First-principles data

| Crystal | Symmetry | Case | Theory | Mean atomic volume [Å^3/atom] | measured |
|---|---|---|---|---|---|
| In4AgNi3 | #123 | P4/mmm order with 50% unlike pairs | AM05 | 16.2 | - |
| PtBa2LiO6 | #139 | - | PBEsol | 12.9 | - |
| rock-salt CdSe | - | -1.5% uniaxial strain along [001] | r2SCAN | 22.9 | unstrained CdSe (P63mc): volume = 28.05 Å³/atom (diffraction) |
| GdHgGa | P63/mmc | +2% uniaxial strain along [1-100] | PET-OMat-S (machine-learned potential) | 23.3 | - |
| ordered Sc3Sn0.5Ge0.5S2 | #12 | - | r2SCAN | 19.5 | - |
| PbCaTe2 | #123 | - | WC | 32.5 | - |
| ordered Mg0.25Cd0.5Hg0.25Se | #156 | - | r2SCAN | 28.4 | - |
| NbHf2CrN4 | #12 | - | MACE-MPA-0 (machine-learned potential) | 10.8 | - |
| ScTiCu2Si2 | P21/m | - | PET-OMAD-S (machine-learned potential) | 14.3 | - |
| Ga2NiS4 | #12 | -1.5% biaxial strain in the (001) plane | rev-vdW-DF2 | 19.0 | - |
| ScK3H2F4 | #12 | - | r2SCAN+rVV10 | 17.3 | - |
| Pd12V2AlTi | #139 | - | MACE-MPA-0 (machine-learned potential) | 15.0 | - |
| Hg2Cd5S7 | #160 | - | SevenNet-l3i5 (machine-learned potential) | 26.5 | - |
| Bi2S2Se | R3m | - | PET-OMAD-S+D3(BJ) (machine-learned potential) | 24.9 | - |
| InN | #216 | at 15 GPa | TM | 14.3 | InN (P63mc) at ambient pressure: volume = 15.39 Å³/atom (diffraction) |
| NbTi2N3 | #71 | -2% biaxial strain in the (010) plane | optB88-vdW | 9.8 | - |
| Au7Al | #10 | - | BEEF-vdW | 18.1 | - |
| Ni4Co3 | #139 | +0.8% uniaxial strain along [001] | MEAM (force field) | 11.0 | - |
| Ga12Y | #225 | - | PET-MAD-S 1.6 (machine-learned potential) | 22.2 | - |
| C5H4O3 | #14 | at 2 GPa | rVV10 | 8.7 | C5H4O3 (P21/c) at ambient pressure: volume = 9.97 Å³/atom (120 K, diffraction) |
| CsGaCl3 | Pm-3m | - | LDA | 25.4 | - |
| Al5NiCu4 | #123 | - | r2SCAN | 12.6 | - |
| Ni8N | #225 | +1.5% uniaxial strain along [001] | PBEsol | 10.1 | - |
| ordered Hg0.5Zn0.5Se0.125S0.125Te0.75 | #1 | +2.4% biaxial strain in the (001) plane | r2SCAN | 30.8 | - |